Computed values

1. ThCr2Si2-type Ni2LaAs2: r2SCAN meta-GGA density 7.78 g/cm³, crystal binding energy relative to isolated atoms 4.69 eV/atom, density of states at the Fermi level 0.50 per eV per atom
2. AsH3 in P2_13, cubic: r²SCAN+D4 volume per atom 15.2 Å³ per atom
3. Sr2CaTeO6 in I4/m: r2SCAN meta-GGA volume per atom 13.9 Å³ per atom [expt.: Sr2CaTeO6 (P21/c): volume 13.91 Å³/atom (diffraction)]
4. FeBiSiO5 in C2/c, monoclinic: r2SCAN meta-GGA density 6.52 g/cm³, ΔE vs. competing phases 58 meV per atom, crystal binding energy relative to isolated atoms 5.27 eV/atom
5. Ca2KSb2 in I4/mmm, tetragonal: r2SCAN meta-GGA enthalpy of formation -0.84 eV/atom
6. InZr6Sc2 in P-6m2, hexagonal: r2SCAN meta-GGA magnetic moment per atom 0.00 μ_B/atom
7. PtHg2I6 in P-1, triclinic: HSE06 hybrid DFT theoretical minimum direct energy gap 1.98 eV
8. foordite (Nb2SnO6): DFT (PBE) volume per atom 13.4 Å³ per atom [expt.: volume 12.87 Å³/atom (diffraction)]
9. PtMnCl6 in R-3, rhombohedral: r2SCAN meta-GGA volume per atom 22.1 Å³ per atom
10. Li4CO4 in Cmcm, orthorhombic: r2SCAN meta-GGA enthalpy of formation -1.87 eV/atom
11. ThHfTa2C4 in P63/mmc, no spin: r2SCAN meta-GGA density 13.20 g/cm³, crystal binding energy relative to isolated atoms 8.05 eV/atom, density of states at the Fermi level 0.271 per eV per atom
12. Fe4KSe4 in Amm2, orthorhombic, compare: mixture: DFT (PBEsol) PBEsol equilibrium volume 21.03 Å³ per atom, formation energy calculated with the PBEsol functional -0.403 eV/atom, largest atomic magnetic moment calculated with the PBEsol functional 1.52 μ_B